LDA gives a (110) slab of IrKCs2H6 (space group Fm-3m) (thickness t = 12.4 Å) an electron affinity of 1.82 eV.

BEEF-vdW gives a (100) slab of CoLuH3 (space group Cmcm) (thickness t = 7.1 Å) an electron affinity of 3.30 eV.

LDA predicts that S substituting for C in Ge2SiC (space group R3m) (14.3% S) has a density of states within about 0.4 eV of the Fermi level of 0.185 states/eV per atom.

r2SCAN+SOC gives a (100) slab of RhRu5Ta6 (space group C2/m) (thickness t = 18.7 Å) a density of states within about 0.2 eV of the Fermi level of 0.750 states/eV per atom.

LDA predicts that In4ScY2La (space group R-3m) (remark: doubtful: it includes the strain energy of another functional's geometry) has an energy of formation of -0.51 eV/atom.

HISS gives a sheet of silicon diarsenide (SiAs2) an ionization energy of 6.05 eV.

GGA-PBEsol predicts that InBaP (space group Pnma) has a volume of 29.2 Å³/atom.

BEEF-vdW gives a (110) slab of germanium ditelluride (GeTe2) (space group I-42d) (thickness t = 6.2 Å) a work function of 4.77 eV.

r²SCAN predicts that a (100) slab of SnMg2SiAs4 (space group I-4) (thickness t = 12.0 Å) has a surface energy of 0.86 J/m2.

GGA-PBEsol predicts that a (010) slab of Rh3Mn2Si (space group Cmmm) (thickness t = 12.6 Å) has a mean distance to the nearest neighbour of 2.501 Å, a distance between the film's outermost nuclei of 10.73 Å and a shortest distance between two atoms of 2.437 Å.

WC gives a neutral Si-on-Ti antisite (site 2 of 4) in Ti4RuNi3Si4 (space group Pm) (24-atom cell) a density of states within about 0.4 eV of the Fermi level of 0.636 states/eV per atom.

TASK gives MgGa2S2Te2 (space group P1) (remark: doubtful) a mean electron mass of 0.72 m_e.

SG4 predicts that Au2Yb (space group I4/mmm) has a density of states within about 0.2 eV of the Fermi level of 0.343 states/eV per atom and a mean Fermi velocity of 7.077 10⁵ m/s.

r²SCAN predicts that rock-salt scandium phosphide (space group Fm-3m) has a volume of 18.9 Å³/atom. In experiments on ScP (Fm-3m), the volume is 18.74 Å³/atom (diffraction).

HSE predicts that Cr3Pd (space group Pm-3n) has a density of states within about 0.4 eV of the Fermi level of 0.982 states/eV per atom.

LDA gives a (010) slab of ZrSb (space group Cmcm) (thickness t = 15.6 Å) (remark: doubtful: it includes the strain energy of another functional's geometry) a surface energy of 1.15 J/m2.